We ran rev-vdW-DF2 on WHfS2Te2 (P-6m2) (remark: without LO-TO splitting) and found that its top optical phonon is 365 cm-1. We ran DFT-PBEsol on AuRhHf2 (P4/mmm) (remark: without LO-TO splitting) and found that its top optical phonon is 146 cm-1. We ran rVV10 on ZnN2F2 (C2/m) (at 0.5 GPa) (remark: doubtful: the cell may not be fully relaxed; without LO-TO splitting) and found that its top optical phonon is 2316 cm-1. We ran DFT-PBEsol on CuCo3W2 (R-3m) (on the lattice of Nb2Co3Cu) (remark: without LO-TO splitting) and found that its top optical phonon is 391 cm-1. Experiment gives unstrained InP (zinc blende (B3), F-43m) a highest zone-centre phonon of 306.9 cm⁻¹ (confocal micro-Raman). When zinc-blende InP (F-43m) (+2.4% uniaxial strain along [110]) is calculated with DFT-PBEsol (remark: without LO-TO splitting), the top optical phonon is 296 cm-1. We ran DFT-HSE06 on SnIn2Au3 (R32) (remark: without LO-TO splitting) and found that its top optical phonon is 149 cm-1. We ran DFT-PBEsol on GaInPd2 (P4/mmm) (remark: without LO-TO splitting) and found that its top optical phonon is 179 cm-1. When Pt5S3Se5Te2 (P3m1) (at 6 GPa) is calculated with r2SCAN+D3(BJ) (remark: without LO-TO splitting), the top optical phonon is 320 cm-1. We ran DFT-PBEsol on ZnNiPtMg (I-4m2) (remark: without LO-TO splitting) and found that its top optical phonon is 319 cm-1. We ran PET-OMAD-S (machine-learned potential) on NiCoHfSi3 (R3m) (-1% biaxial strain in the (0001) plane) (remark: without LO-TO splitting) and found that its top optical phonon is 352 cm-1. When palladium diantimonide (Pnnm) (+2.4% uniaxial strain along [010]) is calculated with DFT-PBEsol (remark: without LO-TO splitting), the top optical phonon is 197 cm-1. When Rb2P2SO5 (Imm2) (on the lattice of Cs2P2SO5) is calculated with DFT-PBEsol (remark: without LO-TO splitting), the top optical phonon is 1221 cm-1.